{"formula": "monoclinic SrPbCdO₂Br₂", "sg": "Cm", "case": "at the lattice parameters of BaPbCdO₂Br₂", "xc": "mTASK", "theoretical smallest direct gap [eV]": 4.541}
{"formula": "InGa4Sb5", "sg": "Imm2", "xc": "HSE06", "theoretical smallest direct gap [eV]": 0.548, "hole mass (harmonic mean over directions) [m_e]": 0.078}
{"formula": "B-tantalum pentoxide", "xc": "PBEsol", "theoretical smallest direct gap [eV]": 3.354, "experimental value": "Ta2O5 (Amm2): band gap = 4.0 eV (powder, diffuse reflectance)"}
{"formula": "trigonal IrSF", "sg": "P3m1", "case": "pressurized to 4 GPa", "xc": "optPBE-vdW", "theoretical smallest direct gap [eV]": 1.891}
{"formula": "rhombohedral zinc sulfide", "sg": "R3m", "case": "at the lattice parameters of ZnSe", "xc": "DSH", "theoretical smallest direct gap [eV]": 3.223, "experimental value": "unstrained ZnS (β, F-43m): band gap = 3.6 eV (0 K)"}
{"formula": "rhombohedral CdGaSbTe", "sg": "R3m", "case": "(0001)-plane biaxial strain: +0.75%", "xc": "B3PW91", "theoretical smallest direct gap [eV]": 0.781, "energy relative to the unstrained cell [meV/atom]": 0.688, "mean in-plane stress, positive in tension [GPa]": 0.667}
{"formula": "orthorhombic InGaAl₃As₅", "sg": "Imm2", "xc": "DD-r2SCANH", "theoretical smallest direct gap [eV]": 2.008}
{"formula": "trigonal CsLiCdS₂", "sg": "P3m1", "xc": "r2SCAN", "theoretical smallest direct gap [eV]": 2.070}
{"formula": "tetragonal AlBN₂", "sg": "P4̄m2", "case": "pressurized to 7.5 GPa", "xc": "WC", "theoretical smallest direct gap [eV]": 3.001}
{"formula": "cubic Li₄HF₃", "sg": "Pm3̄m", "case": "strained +1.5% in shear between [110] and [001]", "xc": "DD-r2SCANH", "theoretical smallest direct gap [eV]": 11.49}
{"formula": "monoclinic Ag₂N₂C₂SO", "sg": "Pm", "xc": "DD-r2SCANH", "theoretical smallest direct gap [eV]": 4.511}
{"formula": "In3GaAsPSb2", "sg": "Cm", "case": "-1.5% biaxial strain in the (001) plane, other dimensions held", "xc": "HSE06", "theoretical smallest direct gap [eV]": 0.186}
{"formula": "monoclinic B₅P₂AsBi₂", "sg": "C2", "case": "pressurized to 5 GPa", "xc": "PBEsol+D3(BJ)", "theoretical smallest direct gap [eV]": 1.355}
{"formula": "15R-silicon carbide", "sg": "R3m", "case": "pressurized to 10 GPa", "xc": "GFN1-xTB (tight binding)", "theoretical smallest direct gap [eV]": 3.129, "experimental value": "SiC (3C, F-43m) at ambient pressure: smallest direct gap = 5.8 eV (X5v-X1c critical point transition, assigned with band calculation, reflectivity)"}
{"formula": "triclinic TiTeSe₂S₂", "sg": "P1̄", "case": "(100)-plane biaxial strain: +2.4%", "xc": "HSE06+D3(BJ)", "theoretical smallest direct gap [eV]": 0.491, "energy relative to the unstrained cell [meV/atom]": 7.669, "mean in-plane stress, positive in tension [GPa]": 2.157}
{"formula": "rhombohedral In₄GaAsP₄", "sg": "R3m", "xc": "r2SCAN", "theoretical smallest direct gap [eV]": 0.516}